First-principles data

When monoclinic RbCr3O6 (C2/m) is calculated with r²SCAN, the total magnetic moment per atom is 0.70 Bohr magnetons per atom.
We ran r2SCAN+U on monoclinic CeZrF7 (P2_1) (remark: the magnetic order is undecided) and found that its total magnetic moment per atom is 0.11 Bohr magnetons per atom.
We ran r²SCAN on cubic ThPtGe (F-43m) and found that its calculated density is 11.43 g/cc and its cohesive energy E_c is 6.25 eV atom⁻¹.
When beta-GaSe is calculated with HSE, the calculated energy gap is 1.88 eV. In the lab, it shows a band gap of 2.0 eV.
We ran GGA-PBE on MoPt3 (Pm-3m) and found that its ΔE_f is -0.13 eV atom⁻¹.
We ran r2SCAN+rVV10 on monoclinic Ba3PdSe5 (P2_1/m) and found that its total magnetic moment per atom is 0.00 Bohr magnetons per atom.
We ran r2SCAN+U on rhombohedral Rb2Os2Mo6O27 (R-3) and found that its calculated density is 3.70 g/cc and its decomposition energy ΔE_d (compound minus competing phases) is 19 meV atom⁻¹.
We ran r²SCAN on NaClF2 (C2/m) and found that its V/N is 16.1 Å³ per atom.
When monoclinic Sc2B3C9 (Pm) is calculated with GGA-PBE, the ΔE_f is -0.23 eV atom⁻¹.
When rhombohedral RhP3H6 (R-3c) is calculated with r²SCAN, the ΔE_f is -0.13 eV atom⁻¹.
We ran r2SCAN+rVV10 on hexagonal NiPdAs (P-62m) and found that its bulk modulus B is 174 GPa.
When tetragonal Y2RuPd3Si4 (P-4m2) is calculated with r²SCAN, the total magnetic moment per atom is 0.00 Bohr magnetons per atom.
We ran r2SCAN+rVV10 on tetragonal MgFeRu4Sb2 (I4_1/amd) and found that its ΔE_f is -0.20 eV atom⁻¹.
When trigonal SrZn2P2 (P-3m1) is calculated with DD-RSH-CAM with spin-orbit coupling, the calculated excess of the smallest direct bandgap over the fundamental bandgap at the DD-RSH-CAM level is 0.48 eV.
We ran r2SCAN+U on monoclinic Fe2O3 (C2) and found that its calculated density is 4.99 g/cc. As measured, Fe2O3 (α, R-3c) has a density of 5.24 g/cm³ (mineral).
We ran r2SCAN+rVV10 on triclinic K5As2O4(N3)3 (P1) and found that its ΔE_f is -0.77 eV atom⁻¹.
When trigonal Ba2SrCl6 (P-3m1) is calculated with r2SCAN+rVV10, the calculated density is 3.44 g/cc, the decomposition energy ΔE_d (compound minus competing phases) is 23 meV atom⁻¹ and the cohesive energy E_c is 4.56 eV atom⁻¹.
When AlSi7 (I-42m) is calculated with GGA-PBE, the ΔE_f is 0.12 eV atom⁻¹.
When monoclinic Al(OH)F2·H2O (Cm) is calculated with r2SCAN+rVV10, the calculated density is 2.54 g/cc, the decomposition energy ΔE_d (compound minus competing phases) is 18 meV atom⁻¹ and the cohesive energy E_c is 4.53 eV atom⁻¹.
When tetragonal MgTi2O4 (P4_12_12) is calculated with r²SCAN, the largest atomic magnetic moment is 0.66 μB and the μ_0M_s is 0.00 T.
When tetragonal MnPtBe (P4/nmm) is calculated with r²SCAN, the largest atomic magnetic moment is 4.02 μB, the μ_0M_s is 0.00 T, the abs(P(E_F)) is 0.0 % and the min(E_non-FM) − E_FM is -57 meV per magnetic atom.
We ran r2SCAN+U on triclinic Ni2F5 (P-1) and found that its total magnetic moment per atom is 0.14 Bohr magnetons per atom.
We ran GGA-PBE on NaReO4 (I41/a) and found that its calculated density is 5.04 g/cc, its decomposition energy ΔE_d (compound minus competing phases) is -180 meV atom⁻¹ and its cohesive energy E_c is 5.43 eV atom⁻¹. Measurements on it find a density of 5.24 g/cm³.
We ran HSE on monoclinic Au5SeS2 (C2/m) and found that its calculated smallest direct gap is 2.04 eV.
We ran r²SCAN on monoclinic LiTcO4 (P2/c) and found that its calculated density is 4.25 g/cc, its decomposition energy ΔE_d (compound minus competing phases) is 88 meV atom⁻¹ and its cohesive energy E_c is 4.90 eV atom⁻¹.
When vacancy-ordered double perovskite Cs2HfCl6 is calculated with r2SCAN+rVV10, the occupied Cs p-band center is -5.67 eV and the Cl p-band minimum minus Cs p-band maximum is 2.72 eV.
When NaCdAs (P4/nmm) is calculated with r²SCAN, the total magnetic moment per atom is 0.00 Bohr magnetons per atom.
We ran HSE on rhombohedral TlCrS2 (R-3m) and found that its calculated energy gap is 0.26 eV.
We ran r²SCAN on rock-salt RhH and found that its ΔE_f is 0.05 eV atom⁻¹.
When monoclinic CaF2·4H2O (C2) is calculated with r2SCAN+D3, the calculated energy gap is 6.49 eV.
When monoclinic C5H7S2Cl (C2/c) is calculated with r2SCAN+D4, the V/N is 12.4 Å³ per atom.
We ran r²SCAN on tetragonal Mn2Al2Si (P4/nmm) (remark: the magnetic order is undecided) and found that its total magnetic moment per atom is 0.99 Bohr magnetons per atom.